Calculated properties

At the LDA level, trigonal Nb$_{2}$TiCN$_{2}$ [P3m1] shows a D(E) averaged from about 0.2 eV below to about 0.2 eV above E$_{F}$ of 0.436 states/eV per atom.
At the LDA level, trigonal ReSnTe$_{4}$ [P3m1] shows a D(E) averaged from about 0.2 eV below to about 0.2 eV above E$_{F}$ of 0.855 states/eV per atom.
At the PBE+D3 level, Ga5As4Sb [Cm] (+3% uniaxial strain along [010]) shows a calculated VBM–CBM gap of 0.19 eV.
At the PBEsol level, cubic titanium orthosilicate [F$\bar{4}$3m] (keeping the GeSiO$_{4}$ lattice) shows a Voigt–Reuss–Hill shear modulus of 14.59 GPa, a modulus of elasticity (Hill average) of 42.48 GPa, an elastic stiffness coefficient c$_{11}$ of 173.0 GPa and an elastic stiffness coefficient c$_{44}$ of 21.14 GPa.
According to HSE06@PBE, CdZnTe2 [R3m] (+2% biaxial strain in the (0001) plane, other dimensions held) has a calculated direct band gap of 1.226 eV.
At the PW91 level, tetragonal FeMnBi$_{2}$O$_{6}$ [P4/mmm] shows a calculated VBM–CBM gap of 0.00 eV.
At the PET-OMat-S (machine-learned potential) level, tetragonal GeBiSbSe$_{4}$ [I$\bar{4}$m2] shows a softest optical mode frequency at q = 0 (negative if unstable) of -140.3 1/cm.
At the rev-vdW-DF2 level, cubic Ga$_{3}$Y [Pm$\bar{3}$m] shows a bulk modulus K of 70 GPa.
At the PBE level, trigonal ZnHgMgTe$_{3}$ [P3m1] (-4.5% (0001) biaxial strain) shows a strain energy of 30.98 meV atom⁻¹ and a mean biaxial stress (tension positive) of -3.413 GPa.
Measurements on Mg0.25Zn0.75O (alloy, P63mc) find a band gap of 3.83 eV (film, optical absorption). According to HSE06@PBE, trigonal ordered Mg$_{0.25}$Zn$_{0.75}$O [P3m1] ((0001)-plane biaxial strain: +2%, cell clamped out of plane) has a calculated VBM–CBM gap of 2.90 eV.
When SrO (Fm-3m) is measured, the band gap is 5.8 eV. At the PBE+SOC level, rock-salt SrO [Fm-3m] shows a calculated VBM–CBM gap of 3.34 eV.
According to PBE, monoclinic Zn$_{6}$SSe$_{5}$ [Cm] has a calculated direct band gap of 1.281 eV.
According to PBE+D3(BJ), HfMoS4 [C2/m] has an average distance from the Mo site to its 6 nearest neighbors of 2.442 Å.
According to SevenNet-l3i5 (machine-learned potential), VCoB2 [I-4m2] has an elastic stiffness coefficient c$_{44}$ of 121.0 GPa.
According to PBE+D3(BJ), trigonal ordered VS$_{0.5}$Se$_{1.5}$ [P3m1] has a calculated density of 5.660 g/cm^3, a mean nearest-neighbor separation of 2.433 Å, an a of 3.267 Å, a c-axis lattice parameter of 11.77 Å and an average distance from the V site to its 6 nearest neighbors of 2.446 Å.
When unstrained Sn2Co3S2 (rhombohedral shandite, R-3m) is measured, the ordered moment is 0.3 μB (for Co, earlier transport measurements as cited). According to HSE06, rhombohedral Sn$_{2}$Co$_{3}$S$_{2}$ [R$\bar{3}$m] ((0001)-plane biaxial strain: +1%, cell clamped out of plane) has a max. atomic spin moment m$_{s}$ of 0.534 μ_B.